At the PBEsol level, Li2NaTaS4 [P-42m] shows a volume of 31.2 Å³/atom.
According to LDA (VWN), BiTeF [P3m1] (+1.6% axial strain along [11-20] at fixed cross-section) (remark: doubtful: a control may not isolate what it is meant to, or may not be quite as described) has a calculated smallest direct gap of 1.145 eV.
According to PBEsol+SOC, Na2HfAs2 [P-3m1] has a heat of formation of -0.55 eV/atom.
At the r²SCAN level, HfAuGa [F-43m] shows a me* of 0.42 m_0.
When SrO2 (tetragonal, I4/mmm) is measured, the density is 4.71 g/cm³ (X-ray density). At the r²SCAN level, SrO2 [Pa-3] shows a density of 4.169 g/cm3, an average nearest-neighbor distance of 1.837 angstrom, a lattice constant a of 5.755 angstrom and a ⟨dNN⟩ (Sr site, 6-fold coordination) of 2.521 angstrom.
At the HSE06 level, Sr2SiF8 [C2/m] (uniaxial strain ∥ [001]: +3%) shows a volume of 14.6 Å³/atom.
According to PBEsol, CaAl2S4 [Cccm] has a lowest optical phonon frequency at Γ (imaginary shown as negative) of 75.29 cm⁻¹, an ε∞ (isotropic average) of 5.226, a lattice thermal conductivity at room temperature, averaged over x, y and z of 3.363 W m-1 K-1, an average κL at room temperature (isotopically pure) of 3.387 W m-1 K-1 and a long-wavelength index of refraction (isotropic average) of 2.286.
According to r²SCAN, Zr4RuAlC2 [P-6m2] has a volume of 16.5 Å³/atom.
According to DSH, InGa3Te3Se [P3m1] (under biaxial strain of +0.75% in the (0001) plane) has a calculated smallest direct gap of 1.392 eV.
At the RPA@r2SCAN level, MgSiP2 [Cm] shows a heat of formation of -0.47 eV/atom.
Experimentally, BiSBr (Pnma) has a highest zone-centre phonon of 287 cm⁻¹ (at room temperature, by Raman spectroscopy, on crystals). At the r2SCAN+D3(BJ) level, BiSBr [P21/m] (+1.6% biaxial strain in the (100) plane, other dimensions held) (remark: without LO-TO splitting) shows an ω_max(Γ) of 272 cm⁻¹.
At the DD-r2SCANH level, Ba2H2BrCl3 [Pm] shows a calculated band gap of 7.97 eV.